DFT results

Within DFT-PBEsol, ZrTi3Au4 in P4mm, no. 99 is found to have an enthalpy of formation of -0.5 eV/atom.
Ga7NAs6 in R3, no. 146 was studied in DFT-HSE06, where its calculated direct gap E_g,dir equals 1.126 eV.
Within OFR2, V2Sn in I4/mmm is found to have an atomic volume of 15 Å^3/atom.
Within DFT-PBEsol, Lu2Al2GaN5 in R-3m, no. 166 (-1.2% [1-100] uniaxial strain) is found to have a softest optical mode frequency at q = 0 (negative if unstable) of 58.42 cm-1, an average ε_∞ of 8.027 and a static refractive index n(0) averaged over directions of 2.833.
Li2TlAsI6 in R-3 (+2% uniaxial strain along [0001]) was studied in optB88-vdW, where its atomic volume equals 38 Å^3/atom.
Within DFT (LDA), Cu2InGaTe4 in I-42m is found to have a shear modulus (VRH average) of 22.44 GPa, a VRH Young's modulus of 59.44 GPa, a C11 of 75.99 GPa, a C12 of 47.19 GPa, a C13 of 46.96 GPa and a C33 of 73.90 GPa.
WMo3S8 in P-6m2, no. 187 was studied in rVV10 (remark: without LO-TO splitting), where its highest-frequency Γ mode without LO–TO splitting equals 446 cm-1.
MgAgP in P4/nmm was studied in DFT-PBEsol (remark: without LO-TO splitting), where its highest-frequency Γ mode without LO–TO splitting equals 331 cm-1.
CaTlSbBr3Cl3 in P1 was studied in DFT-PBEsol, where its atomic volume equals 34 Å^3/atom.
Mo5CuAl2 in P-4m2 was studied in DFT (LDA), where its electronic DOS in a window of about ±0.2 eV centered on the Fermi energy equals 0.649 states/eV per atom.
Within r2SCAN+rVV10+SOC, SrGe4Se2S3 in Immm, no. 71 (remark: doubtful) is found to have an average electron effective mass of 0.13 mₑ.
Within DFT-PBEsol, GeC in R3m, no. 160 (fixed SiC cell) is found to have a static relative permittivity of 10.
Within TASK, MgCdSSe in P3m1, no. 156 (+3% biaxial strain parallel to (0001)) is found to have a calculated direct gap E_g,dir of 2.860 eV.
Al2PBi in I-42d, no. 122 (+3% [001] uniaxial strain) was studied in DFT-r2SCAN, where its lattice parameter a equals 5.856 Å, its lattice constant c equals 12.02 Å, its calculated density equals 4.735 g cm⁻³, its avg. NN distance r_NN equals 2.489 Å, its distance from bismuth to the closest atom in its first coordination shell equals 2.727 Å and its maximum first-shell bond length around bismuth equals 2.727 Å.
Pd5AuCu2 in I4/mmm, no. 139 was studied in EAM (force field), where its bulk elastic modulus equals 170 GPa.
Within DFT-PBEsol, MgGaAlSeSTe2 in P1, no. 1 is found to have a static relative permittivity of 10.
Within DFT-HSE06, HgGeO3 in R-3c, no. 167 is found to have a calculated bandgap energy of 1.6 eV.
Within DFT-PBEsol, Rb2NaTlI4 in P2/m, no. 10 is found to have a bulk elastic modulus of 14 GPa.
V2Ta in P-3m1, no. 164 was studied in HISS+SOC, where its calculated bandgap energy equals 0.0 eV. Experimentally, V2Ta (C-15, Fd-3m) has a band gap of 0 eV (a metal, no gap).
In3VO4 in Imm2, no. 44 was studied in DFT-r2SCAN, where its directionally averaged hole effective mass (harmonic mean) equals 0.378 mₑ.
CdZn3S2Se2 in Pm, no. 6 was studied in DFT-PBEsol, where its bulk elastic modulus equals 67 GPa.
Within DFT-r2SCAN, InAl2N3 in I-4m2, no. 119 (-3% [110] uniaxial strain) is found to have a softest optical mode frequency at q = 0 (negative if unstable) of 158.7 cm-1, an average lattice thermal conductivity at room temperature of 101.0 W/(m K), a 300 K lattice thermal conductivity (LTC) transverse to the c axis of 124.7 W/(m K) and an average κ_L at room temperature (isotopically pure) of 101.7 W/(m K).
In3GaAs2NSb in Cm, no. 8 was studied in AM05, where its electronic DOS in a window of about ±0.4 eV centered on the Fermi energy equals 0.193 states/eV per atom.
Within DFT-HSE06, NiAs-type NbS in P63/mmc (+2% uniaxial strain along [1-100]) is found to have a calculated bandgap energy of 0.0 eV.
Ta2WO8 in Cm, no. 8 (+2.25% biaxial strain parallel to (001)) was studied in HISS (remark: without LO-TO splitting), where its highest-frequency Γ mode without LO–TO splitting equals 951 cm-1.
Within DFT-HSE06, BaCa2Zn2 in Cmmm, no. 65 (remark: without LO-TO splitting) is found to have a highest-frequency Γ mode without LO–TO splitting of 169 cm-1.
Within PBE0, Mg2Zn3S4Se in I-4m2, no. 119 (remark: without LO-TO splitting) is found to have a highest-frequency Γ mode without LO–TO splitting of 400 cm-1.
BaSr2NiS4 in C2/c, no. 15 was studied in DFT-HSE06 (remark: not the ground state), where its directionally averaged hole effective mass (harmonic mean) equals 0.641 mₑ and its largest on-site spin moment equals 1.499 Bohr magnetons.
Within DFT-r2SCAN, CaBiTe3 in C2/m, no. 12 is found to have an average distance from the Te site to its first coordination shell of 3.203 Å.
Within DFT-r2SCAN, Nb3Ru2Mo2 in R-3m, no. 166 is found to have a calculated density of 10.03 g cm⁻³, an avg. NN distance r_NN of 2.721 Å, a lattice parameter a of 4.449 Å, a lattice constant c of 19.49 Å and a mean distance between the ruthenium site and the 14 closest atoms of 2.930 Å.
Within PET-OMAD-S (machine-learned potential), marcasite FeS2 (at p = 4 GPa) (remark: without LO-TO splitting) is found to have a highest-frequency Γ mode without LO–TO splitting of 472 cm-1. Measurements on FeS2 (Pnnm) at ambient pressure find a highest zone-centre phonon of 455 cm⁻¹ (Raman scattering).
Cu2ZnGeSe2STe in P1, no. 1 was studied in DFT-HSE06 (remark: doubtful: it includes the strain energy of another functional's geometry), where its ΔE_mix vs. Cm Cu2ZnGeS3Te and Cm Cu2ZnGeSe3Te equals 3.723 meV/atom.